Simulation summary

At the HSEsol level, ordered ZrS$_{1.5}$Te$_{0.5}$ (space group #6) shows a computed band gap of 0.32 eV. According to SOGGA, Mg3AlGaO6 (space group R3m) has a computed band gap of 3.01 eV. According to revPBE0, CrLi$_{2}$OBr$_{5}$ (space group #8) (remark: doubtful: it relaxed to a cell whose proportions differ from the given one's by over 8%) has a computed band gap of 2.89 eV. According to DFT-HSE06, In$_{5}$CuCa (space group #123) has a computed band gap of 0.00 eV. At the DFT-HSE06 level, ordered CuBS$_{1.5}$Se$_{0.5}$ (space group #5) (+2% biaxial strain in the (001) plane) shows a computed band gap of 2.66 eV. At the MS-PBEl level, ordered Cs$_{0.5}$Rb$_{1.5}$KAs (space group #156) shows a computed band gap of 0.41 eV. According to BEEF-vdW, Pt7Ni2 (space group P-31m) (at 7.5 GPa) has a computed band gap of 0.00 eV. At the revM11 level, ZnRbCsS (space group #216) shows a computed band gap of 7.03 eV. At the DFT-r2SCAN level, GaPdTiLi (space group #216) shows a computed band gap of 0.94 eV. At the DFT-HSE06 level, ordered KAl$_{0.5}$Ga$_{0.5}$S$_{2}$ (space group #5) shows a computed band gap of 4.37 eV. According to r2SCAN0, AlInSe$_{3}$ (space group #12) has a computed band gap of 2.58 eV. According to HISS, Cs2TiF4Cl2 (space group C2/m) (at 3 GPa) has a computed band gap of 5.51 eV. At the DFT-HSE06 level, HfNb2C2 (space group R-3m) shows a computed band gap of 0.00 eV. According to r2SCAN+SOC, D019 Ti3Sn (space group P63/mmc) has a computed band gap of 0.00 eV. At the vdW-DF-cx level, V2W3 (space group R-3m) shows a computed band gap of 0.00 eV. At the DFT-PBEsol level, Ga2Al4N3As3 (space group Pmm2) shows a computed band gap of 0.00 eV. According to AM05, Ti$_{2}$YN$_{3}$ (space group #164) has a computed band gap of 0.00 eV. At the DFT-HSE06 level, Ba6SrCa2Zn3 (space group Cmm2) (+3% biaxial strain in the (001) plane, other dimensions held) shows a computed band gap of 0.00 eV. At the AM05 level, AlYLaAg (space group #216) shows a computed band gap of 0.00 eV. At the DFT-PBEsol level, Ba2Zn3Si (space group P-6m2) shows a computed band gap of 0.00 eV. According to DFT-HSE06, Ba2AgAuP2 (space group P-6m2) (on the lattice of Ba2AgAuAs2) has a computed band gap of 0.00 eV. According to DFT-PBEsol, W3MoAl2C2 (space group P3m1) has a computed band gap of 0.00 eV. At the DFT-HSE06 level, ordered Hg$_{0.25}$Zn$_{0.75}$S (space group #8) (at 0.5 GPa) shows a computed band gap of 2.26 eV. At the DFT-HSE06 level, Te (space group #152) (-0.5% uniaxial strain along [0001]) shows a computed band gap of 1.06 eV. Measurements on unstrained Te (P3221) find a band gap of 0.33 eV. At the TPSSh level, Ca3N2 (space group P-3m1) (+1.2% biaxial strain in the (10-10) plane) shows a computed band gap of 2.23 eV. Experiment gives unstrained Ca3N2 (α, anti-bixbyite, Ia-3) a band gap of 1.55 eV. At the DFT-HSE06 level, ordered Si$_{0.5}$Sn$_{0.5}$ (space group #187) (at 1.5 GPa) shows a computed band gap of 0.73 eV. At the r2SCAN0 level, ordered Sc$_{0.6}$Ga$_{0.4}$N (space group #166) (on the lattice of Sc3In2N5) shows a computed band gap of 3.07 eV. According to DFT-HSE06, Ga$_{2}$SrO$_{4}$ (space group #227) (on the lattice of SrSc2O4) has a computed band gap of 2.98 eV. Measurements on unstrained Ga2SrO4 (phase not stated) find an optical gap of 4.7 eV (optical absorption). According to r2SCAN+rVV10, Ge$_{3}$Pb$_{5}$ (space group #160) has a computed band gap of 0.00 eV. According to DFT-HSE06, NiFe$_{2}$Hf$_{3}$ (space group #123) (+1% uniaxial strain along [100]) has a computed band gap of 0.00 eV. According to DFT-HSE06, ordered In$_{0.5}$GaAl$_{0.5}$O$_{3}$ (space group #148) has a computed band gap of 4.41 eV. According to DFT-HSE06, AlGaZn$_{2}$Ca (space group #44) has a computed band gap of 0.00 eV.